HfMoGe (Pnma), +0.5% biaxial strain in the (010) plane by DFT-PBEsol → mean atomic volume 16.8 Å^3/atom
AuGaO2 (R-3m), at a pressure of 10 GPa by DFT (LDA) → density of states within about 0.2 eV of the Fermi energy 0.043 states/eV per atom
HfRuVSi2 (I-4m2) by HISS → density of states within about 0.2 eV of the Fermi energy 0.207 states/eV per atom, spin polarization around the Fermi energy 24.93 %, largest on-site spin moment 1.655 Bohr magnetons
CsNa2LaCl6 (R3) by PET-OMAD-S (machine-learned potential) → stiffness matrix element C44 7.93 GPa, Poisson's ratio (Hill) 0.307, v_L (polycrystal) 2.859 km s⁻¹, v_t (polycrystal) 1.508 km s⁻¹, Debye temperature from elastic constants 161.8 K
scandium niobate (Cmc2_1), +2.4% (001) biaxial strain by HSE06+BSE → binding energy of the first direct exciton 0.560 eV, n_BSE(589 nm) 2.285
tetragonal zircon bismuth vanadate by revTPSS → mean atomic volume 14.5 Å^3/atom; vs observed: volume 14.63 Å³/atom (diffraction)
Y2PdRh (P4/mmm) by PET-OMAD-S (machine-learned potential) → stiffness matrix element C44 34.35 GPa, Poisson's ratio (Hill) 0.358, v_L (polycrystal) 4.207 km s⁻¹, v_t (polycrystal) 1.980 km s⁻¹, Debye temperature from elastic constants 244.2 K
YLu3B4 (Cm) by WC (remark: doubtful: it includes the strain energy of another functional's geometry) → ΔH_mix relative to YB (Cmcm) and LuB (Cmcm) 4.590 meV per atom
CaMg3Se4 (Cm), at a pressure of 1 GPa by evGW0@PBEsol → calculated E_gap 3.18 eV
LaAgPt2Tl2 (Cccm) by AM05 → mean atomic volume 21.6 Å^3/atom
Ta4CuNiAl4 (Amm2) by DFT (r2SCAN) → lowest q = 0 optical phonon frequency ν_opt (minus sign if imaginary) 88.04 cm^-1
Ba3HfZr2O9 (P-3m1) by MACE-MPA-0 (machine-learned potential) → mean atomic volume 15.2 Å^3/atom